{"compound": "HfTaSe3Te", "space_group": "Pm", "method": "r2SCAN", "remark": "doubtful: it includes the strain energy of another functional's geometry", "formation energy from the elements [eV per atom]": -1.05}
{"compound": "Li4AlGa3O8", "space_group": "P1", "method": "SevenNet-l3i5 (machine-learned potential)", "formation energy from the elements [eV per atom]": -2.21}
{"compound": "Mo2 S3 Te1", "space_group": "Cm", "system": "2D sheet, layer number N = 1", "method": "rev-vdW-DF2", "remark": "doubtful: it includes the strain energy of another functional's geometry", "formation energy from the elements [eV per atom]": -0.75}
{"compound": "C2 Nb1 Si1", "space_group": "P3m1", "method": "MACE-MPA-0 (machine-learned potential)", "formation energy from the elements [eV per atom]": -0.03}
{"compound": "ferroelectric lithium tantalate", "experimental value": "formation enthalpy -1416 kJ/mol (rhombohedral, powder, 298 K, oxide melt solution calorimetry with thermochemical cycle)", "method": "PBE", "remark": "doubtful: it includes the strain energy of another functional's geometry", "formation energy from the elements [eV per atom]": -2.68}
{"compound": "As1 In6 P5", "space_group": "R3", "method": "PBE+D3(BJ)", "remark": "doubtful: it includes the strain energy of another functional's geometry", "formation energy from the elements [eV per atom]": -0.17}
{"compound": "Ba1 O6 Pb2 Sr1", "space_group": "Imm2", "method": "SCAN", "remark": "doubtful: it includes the strain energy of another functional's geometry", "formation energy from the elements [eV per atom]": -1.90}
{"compound": "Bi3 Sb1 Te6", "space_group": "Pm", "method": "r2SCAN", "remark": "doubtful: it includes the strain energy of another functional's geometry", "formation energy from the elements [eV per atom]": -0.22}
{"compound": "Re1 Ta1", "space_group": "Cmmm", "method": "PBE", "remark": "doubtful: it includes the strain energy of another functional's geometry", "formation energy from the elements [eV per atom]": -0.16}
{"compound": "Ba2 O3 Zn1", "space_group": "C2/c", "method": "MACE-MPA-0 (machine-learned potential)", "formation energy from the elements [eV per atom]": -2.31}
{"compound": "rock-salt CaTe", "space_group": "Fm-3m", "experimental value": "formation enthalpy -65 kcal/mol (NaCl type, 298 K)", "method": "LDA", "formation energy from the elements [eV per atom]": -1.71}
{"compound": "Cu1 Ir1", "space_group": "R-3m", "method": "r2SCAN", "formation energy from the elements [eV per atom]": 0.09}